DFT results

Task: estimate the HSE06+D3 result for As2Se3 (space group P-3m1).
Answer: volume 23.2 Å³ per atom
Measurements on As2Se3 (P21/c) find a volume of 25.93 Å³/atom (diffraction).

Task: estimate the DFT (PBEsol) result for Ti2RuNiSb2 (space group I-42d).
Answer: elastic constant C13 106.1 GPa, elastic constant C33 237.3 GPa, elastic constant C44 66.85 GPa, Poisson's ratio (Hill average) 0.308, longitudinal speed of sound in a polycrystal 5.550 km/s and transverse speed of sound in a polycrystal 2.926 km/s

Task: estimate the r2SCAN+SOC result for a neutral helium interstitial in NbRb2Cl6 (space group Fm-3m) (supercell of 36 atoms).
Answer: density of states within about 0.4 eV of the Fermi level 0.761 states/eV per atom

Q: What does DFT (r2SCAN) give for cadmium substituting for aluminum (site 2 of 7) in Al7P3As4 (space group R3m) (1 of 21 replaced)?
A: The computed widest gap near the Fermi level is 1.576 eV and the computed gap between filled and empty levels is 0.000 eV.

Q: What does hybrid DFT (HSE06) give for the (110) surface of Hf5Zn3 (space group P4/mmm) (4.5 Å film)?
A: The computed band gap is 0.00 eV.

Q: What does vdW-DF-cx give for YGeS (space group P4/nmm) (remark: doubtful: it includes the strain energy of another functional's geometry)?
A: The energy of formation is -1.53 eV per atom.

Q: What does DFT (PBEsol) give for the (11-20) surface of SnIn2Au2Pd3 (space group R3m) (6.6 Å thick)?
A: The work function is 4.63 eV.

Task: estimate the DFT (LDA) result for Bi2O3 (space group Pbcn) (remark: doubtful: it includes the strain energy of another functional's geometry).
Answer: energy of formation -1.19 eV per atom
As measured, Bi2O3 (monoclinic, P21/c) has a formation enthalpy of -574 kJ/mol (298 K).

Q: What does HISS give for W substituting for Ta (15-fold site) in Ta4Cr3 (space group Cmmm) (1 in 16)?
A: The density of states within about 0.4 eV of the Fermi level is 0.542 states/eV per atom.

Q: What does DFT (PBEsol) give for cobalt substituting for zinc in ZnSc3N2 (space group P63/mmc) (1 of 8 replaced)?
A: The substitution energy is 1.24 eV.

Task: estimate the hybrid DFT (HSE06) result for a thin (001)-oriented layer of AgYS2 (thickness ≈ 12 Å, indices referred to the ordered cell, Se substituted for the outermost S).
Answer: electron affinity 3.45 eV

Task: estimate the DFT (r2SCAN) result for the (0001) surface of Ir3Sc4 (space group R-3m) (21.9 Å thick).
Answer: density of states within about 0.2 eV of the Fermi level 0.570 states/eV per atom

Q: What does LC-ωPBE give for palladium substituting for zinc in wurtzite ZnS (space group P63mc) (1 of 18 replaced) (remark: doubtful)?
A: The computed widest gap near the Fermi level is 6.217 eV.
In experiments on undoped ZnS (2H, P63mc), the band gap is 3.91 eV (2 K, gap at Gamma).

Q: What does evGW@r2SCAN give for CaSr2As2O8 (space group R-3m)?
A: The computed band gap is 7.75 eV.

Task: estimate the hybrid DFT (HSE06) result for platinum substituting for palladium (site 4 of 4) in Pd9Ti2Y (space group P4/mmm) (1 of 18 replaced) (remark: doubtful: it includes the strain energy of another functional's geometry).
Answer: substitution energy -0.32 eV

Q: What does DFT (r2SCAN) give for molybdenum substituting for platinum in Al3Pt2 (space group P-3m1) (1 of 18 replaced)?
A: The lattice constant a is 4.212 Å, the lattice constant c is 5.217 Å, the mean distance from the doped site to its 11 nearest neighbours is 2.699 Å and the change in volume per atom is 0.579 %.

Q: What does WC give for Pb substituting for Sn (3-fold site) in AgTlSn2Cl6 (space group P1) (1 in 6) (remark: doubtful: it includes the strain energy of another functional's geometry)?
A: The substitution energy is -0.30 eV.

Q: What does hybrid DFT (HSE06) give for indium substituting for germanium in CoSnGe (space group F-43m) (1 of 8 replaced)?
A: The density of states within about 0.4 eV of the Fermi level is 0.405 states/eV per atom.

Task: estimate the hybrid DFT (HSE06) result for the (11-20) surface of GaVO2 (space group R-3m) (8.3 Å thick).
Answer: density of states within about 0.2 eV of the Fermi level 0.207 states/eV per atom

Q: What does optPBE-vdW give for AuAg5Pd2Hf4 (space group I4mm)?
A: The energy of formation is -0.33 eV per atom.

Q: What does optPBE-vdW give for iron substituting for manganese in Co3MnSe4 (space group P-43m) (1 of 4 replaced) (remark: doubtful)?
A: The net spin moment of the cell is 6.765 μB.

Task: estimate the hybrid DFT (HSE06) result for cobalt substituting for hafnium (6-fold site) in Hf3Ge2 (space group P4/mbm) (dopant: Co, 8.33%).
Answer: density of states within about 0.4 eV of the Fermi level 0.432 states/eV per atom

Q: What does RS-DDH give for Ag2HgI4 (space group I-4)?
A: The computed widest gap near the Fermi level is 2.618 eV and the computed gap between filled and empty levels is 2.618 eV.
As measured, Ag2HgI4 (I-4) has a band gap of 2.45 eV (nanostructure, diffuse reflectance).

Task: estimate the DFT (r2SCAN) result for GaNiIr2Ti3Si2 (space group Amm2).
Answer: density 9.361 g/cm³, mean distance to the nearest neighbour 2.515 Å, lattice constant a 2.934 Å, lattice constant b 12.29 Å, lattice constant c 7.012 Å and mean distance from Ga to its 12 nearest neighbours 2.745 Å

Task: estimate the DFT (r2SCAN) result for the (010) surface of Ca2Zn3In (space group Cm) (9.1 Å film).
Answer: surface energy 0.97 J/m²

Q: What does rSCAN give for Si5GeC2Sn2 (space group Cm) (remark: doubtful: it includes the strain energy of another functional's geometry)?
A: The energy of mixing from Si5Ge3Sn2 and Si5C3Sn2 in the Cm structure is 4.129 meV/atom.

Q: What does DFT (r2SCAN) give for a neutral vacant zirconium site in ZrBa2GeO6 (space group Fm-3m) (supercell of 40 atoms)?
A: The mean outward shift of the defect site's first shell of neighbours is 0.142 Å and the largest shift of a host atom is 0.142 Å.

Task: estimate the DFT (PBEsol) result for Ti4CuPt3Al8 (space group I4/mmm) (remark: doubtful: the average over energy may be far from the value at the Fermi level itself, and can even change the other way).
Answer: density of states within about 0.4 eV of the Fermi level 0.486 states/eV per atom

Q: What does SOGGA give for platinum substituting for tungsten in WB (space group C2/c) (1 of 14 replaced) (remark: doubtful: it includes the strain energy of another functional's geometry)?
A: The substitution energy is 1.91 eV.

Task: estimate the DFT (PBEsol) result for the (10-10) surface of W2Fe3Si (space group P63/mmc) (12.2 Å film).
Answer: surface energy 3.57 J/m²

Task: estimate the r2SCAN+rVV10 result for the (0 0 1) surface of CuAuSeS3 (space group P21/m) (22.9 Å thick).
Answer: ionization potential 5.18 eV

Q: What does v2-sregTM give for an ultrathin sheet of TaBSe (space group R-3m) (1L) (remark: doubtful)?
A: The work function is 4.83 eV.